How well do first-principles methods describe FeNbTe2 (P21/c)?

### Volume
| source | value | notes |
|---|---|---|
| expt. | 22.91 Å³/atom | 293 K, diffraction |
| r2SCAN+rVV10 | 23.8 Å³/atom | calculated |